Calculated properties

W$_{2}$MoN$_{3}$ in Imm2, -1.2% biaxial strain in the (001) plane by r2SCAN -> lattice constant a 2.826 Å, lattice constant b 17.07 Å, lattice constant c 5.005 Å, density 13.91 g/cm³, mean distance to the nearest neighbour 2.155 Å, shortest distance from W to its first shell of neighbours 2.146 Å
tin dioxide in P4$_{2}$/nmc, at 2 GPa by rigid-ion Morse (force field) -> volume 11.6 Å³/atom; vs measured: SnO2 (P42/mnm) at ambient pressure: volume 11.91 Å³/atom (diffraction)
Sn$_{4}$GeSi$_{7}$ in Cm, +2% uniaxial strain along [010] by r2SCAN -> lattice constant a 17.92 Å, lattice constant b 4.191 Å, lattice constant c 8.280 Å, density 4.094 g/cm³, mean distance to the nearest neighbour 2.464 Å, shortest distance from Si to its first shell of neighbours 2.369 Å
trigonal tellurium, at 3 GPa by LDA (remark: without LO-TO splitting) -> top optical phonon 127 cm-1; vs measured: Te (P3221) at ambient pressure: highest zone-centre phonon 141 cm⁻¹ (Raman at room temperature)
TaGe2 in P6222, -1.5% biaxial strain in the (10-10) plane by r2SCAN -> volume 15.7 Å³/atom; vs measured: unstrained TaGe2 (P6222): volume 15.79 Å³/atom (diffraction)
TaMoAs$_{2}$I$_{2}$ in Cm, +2% uniaxial strain along [010] by vdW-DF-cx (remark: doubtful) -> density of states within about 0.2 eV of the Fermi level 0.375 states/eV per atom
LiH$_{2}$OCl in Cmcm, +1.5% biaxial strain in the (100) plane by PBE -> mean electron mass 0.48 m_e
Fe$_{3}$Co$_{2}$Ni in P4/mmm, +5.4% shear strain between [100] and [001] by r2SCAN -> density of states within about 0.2 eV of the Fermi level 0.825 states/eV per atom, spin polarisation near the Fermi level -67.40 %, largest spin moment on one atom 3.055 μB, energy relative to the unstrained cell 13.43 meV/atom, shear stress 6.963 GPa